Task: estimate the RPBE result for Ni2HgGe in No. 225.
Answer: volume per atom 14.9 A^3/atom

Q: What does MACE-MPA-0 (machine-learned potential) give for PZT 50/50 in No. 38 ((001)-plane biaxial strain: -0.75%)?
A: The volume per atom is 14.9 A^3/atom.

Q: What does PET-MAD-S 1.6 (machine-learned potential) give for niobium pentoxide in No. 25 ((001)-plane biaxial strain: +1.5%)?
A: The volume per atom is 12.7 A^3/atom.
In the lab, unstrained Nb2O5 (C2/c) shows a volume of 11.91 Å³/atom (diffraction).

Task: estimate the WC result for antiperovskite Sr3NBi.
Answer: volume per atom 27.7 A^3/atom

Q: What does PBEsol give for titanium aluminide in No. 129?
A: The volume per atom is 16.2 A^3/atom.

Task: estimate the SevenNet-0 (machine-learned potential) result for HfZrC2 in R-3m.
Answer: volume per atom 12.9 A^3/atom

Task: estimate the r2SCAN result for Pt2Pd3Ge2Si3 in No. 156.
Answer: volume per atom 16.9 A^3/atom

Q: What does PBE+D3(BJ) give for AuInCl4 in No. 166?
A: The volume per atom is 24.4 A^3/atom.